First-principles data

crystal & space group & case & theory & remark & result & measured \\
\hline
Rh-Ni compound Rh$_{5}$Ni$_{4}$ & C2/m, No. 12 & - & DFT-PBEsol & doubtful & spin polarisation in the vicinity of the Fermi level -2.82 % & - \\
NiTi & P31m & +2% uniaxial strain along [0001], other dimensions held & DFT (r2SCAN) & - & spin polarisation in the vicinity of the Fermi level 21.97 %; highest spin moment of any atom 0.345 μB & - \\
calcium lanthanum rhodium oxide CaLa$_{2}$RhO$_{6}$ & R-3, No. 148 & - & DFT (r2SCAN) & - & spin polarisation in the vicinity of the Fermi level -99.56 %; highest spin moment of any atom 0.573 μB & - \\
CePtNi3Pd & Imma & - & DFT-PBEsol & - & spin polarisation in the vicinity of the Fermi level -11.03 %; highest spin moment of any atom 0.145 μB & - \\
manganese nickel molybdenum oxide Mn$_{2}$NiMoO$_{6}$ & R3, No. 146 & - & DFT (r2SCAN) & doubtful: the average over energy may be far from the value at the Fermi level itself, and can even change the other way & spin polarisation in the vicinity of the Fermi level -98.38 % & - \\
Y2FeAu & P4/mmm & - & hybrid DFT (HSE06) & - & spin polarisation in the vicinity of the Fermi level 21.97 % & - \\
Pu-Al compound PuAl & P4/mmm, No. 123 & - & DFT-PBEsol & - & spin polarisation in the vicinity of the Fermi level 60.76 %; Hill shear modulus 47.80 GPa; Hill Young's modulus E$_{H}$ 112.7 GPa; highest Γ-point phonon frequency of the simulation cell 263.6 1/cm; highest spin moment of any atom 4.761 μB; Poisson's ratio (Hill) 0.179 & - \\
Sr3MnN3 & P63/m & +0.5% biaxial strain in the (0001) plane & DFT (r2SCAN) & doubtful & spin polarisation in the vicinity of the Fermi level 64.55 % & - \\
Fe & Fm-3m, No. 225 & - & GW (G₀W₀@PBE) & - & spin polarisation in the vicinity of the Fermi level -10.93 % & - \\
cesium sodium vanadium iodide Cs$_{2}$NaVI$_{6}$ & P-3m1, No. 164 & +1.5% shear strain between [1-100] and [0001] & DFT-PBEsol & - & spin polarisation in the vicinity of the Fermi level 100 %; highest spin moment of any atom 1.930 μB; energy difference ΔE with respect to the unstrained lattice 0.048 meV/atom; shearing stress 0.024 GPa & - \\
FeCo3Al2 & P4/mmm & - & MGGAC & doubtful & spin polarisation in the vicinity of the Fermi level 31.97 % & - \\
Mo4GaTe4Se4 & F-43m & +1.5% biaxial strain in the (001) plane, other dimensions held & DFT-PBEsol & doubtful: the smearing may have much effect on the result & spin polarisation in the vicinity of the Fermi level -6.96 %; highest spin moment of any atom 0.166 μB & - \\
Co-Zn compound Co$_{3}$Zn$_{4}$ & R-3m, No. 166 & - & DFT (LDA) & - & spin polarisation in the vicinity of the Fermi level -56.47 %; highest spin moment of any atom 1.542 μB & - \\
Fe-Ir-Co compound FeIr$_{2}$Co & Pmmn, No. 59 & +2% biaxial strain in the (001) plane, other dimensions held & DFT-PBEsol & - & spin polarisation in the vicinity of the Fermi level 26.02 %; highest spin moment of any atom 2.132 μB; half-trace of the in-plane stress tensor (compression negative) 12.70 GPa & - \\
V-Pd compound VPd$_{5}$ & Cmmm, No. 65 & -2.4% biaxial strain in the (100) plane & DFT (r2SCAN) & - & spin polarisation in the vicinity of the Fermi level 47.32 %; highest spin moment of any atom 1.507 μB; energy difference ΔE with respect to the unstrained lattice 10.75 meV/atom; half-trace of the in-plane stress tensor (compression negative) -5.244 GPa & - \\
NdPt$_{2}$SiGe & I4mm, No. 107 & +3.6% shear strain between [001] and [100] & DFT-PBEsol & - & spin polarisation in the vicinity of the Fermi level 50.60 %; highest spin moment of any atom 3.034 μB; energy difference ΔE with respect to the unstrained lattice 3.808 meV/atom; shearing stress 2.125 GPa & - \\
Ba$_{3}$Fe$_{2}$GeO$_{9}$ & P-3m1, No. 164 & - & DFT (r2SCAN) & - & spin polarisation in the vicinity of the Fermi level 12.12 %; highest spin moment of any atom 3.421 μB & - \\
LiMnIrO6 & P-31m & - & v2-sregTM & - & spin polarisation in the vicinity of the Fermi level 40.18 %; highest spin moment of any atom 2.343 μB & - \\
Ru-Rh-Co compound Ru$_{3}$RhCo$_{6}$ & P3m1, No. 156 & +1.5% uniaxial strain along [1-100] & HSEsol & - & spin polarisation in the vicinity of the Fermi level -17.71 %; highest spin moment of any atom 2.227 μB & - \\
BaEuAg$_{2}$Cu$_{2}$Ge$_{4}$ & C222, No. 21 & +2% uniaxial strain along [001] & HISS & - & spin polarisation in the vicinity of the Fermi level 0.00 %; highest spin moment of any atom 6.968 μB & - \\
Eu-Pd-Cu-Zn compound Eu$_{4}$PdCuZn$_{2}$ & P-6m2, No. 187 & - & r²SCAN+D3(BJ) & - & spin polarisation in the vicinity of the Fermi level 49.15 %; Hill shear modulus 11.34 GPa; Hill Young's modulus E$_{H}$ 30.13 GPa; C$_{11}$ 58.01 GPa; C$_{12}$ 39.85 GPa; C$_{13}$ 16.77 GPa & - \\
pyrochlore Lu$_{2}$V$_{2}$O$_{7}$ & - & at 8 GPa & DFT-PBEsol & - & spin polarisation in the vicinity of the Fermi level 97.32 %; highest spin moment of any atom 0.991 μB & Lu2V2O7 (Fd-3m) at ambient pressure: ordered moment 0.97 μB (powder, for V, 5 K, SQUID saturation moment per V) \\
uranium cobalt germanide UCo$_{6}$Ge$_{6}$ & P6/mmm, No. 191 & +2.4% uniaxial strain along [11-20] & DFT-PBEsol & - & spin polarisation in the vicinity of the Fermi level 28.61 %; uniaxial stress (+ tensile, − compressive) 5.611 GPa & - \\
cobalt gallium selenide Co$_{2}$Ga$_{2}$Se$_{5}$ & P-3m1, No. 164 & at 3 GPa & optB88-vdW & - & spin polarisation in the vicinity of the Fermi level 58.55 %; highest spin moment of any atom 0.985 μB & - \\
cesium iridium fluoride CsIrF$_{6}$ & R-3m, No. 166 & +1.5% uniaxial strain along [0001], other dimensions held & vdW-DF-C09 & - & spin polarisation in the vicinity of the Fermi level -100 %; highest spin moment of any atom 1.166 μB & - \\
MnCr6Al6 & Immm & on the lattice of MnCr6Ga6 & DFT (r2SCAN) & doubtful & spin polarisation in the vicinity of the Fermi level 7.77 % & - \\
RbCuScF6 & P312 & on the lattice of RbCuAlF6 & DFT (r2SCAN) & - & spin polarisation in the vicinity of the Fermi level -100 %; highest spin moment of any atom 0.773 μB & - \\
RuZn & Pm-3m & - & DFT-PBEsol & - & spin polarisation in the vicinity of the Fermi level -10.95 % & - \\
CoPt3Al2 & P4mm & - & DFT (r2SCAN) & doubtful & spin polarisation in the vicinity of the Fermi level -28.58 %; highest spin moment of any atom 1.371 μB & - \\
lead ruthenium oxide PbRuO$_{3}$ & Pnma, No. 62 & at 6 GPa & DFT-PBEsol & doubtful: the cells may differ in a second way, such as a distortion that only some of them made, so their differences needn't come from the stated change & spin polarisation in the vicinity of the Fermi level -6.25 %; highest spin moment of any atom 0.334 μB & - \\
VPt2S4Te2 & C2/m & - & MVS & doubtful & spin polarisation in the vicinity of the Fermi level 80.11 % & - \\
In3TiSn2O6 & C2/c & - & BEEF-vdW & doubtful & spin polarisation in the vicinity of the Fermi level 3.13 %; highest spin moment of any atom 0.463 μB & - \\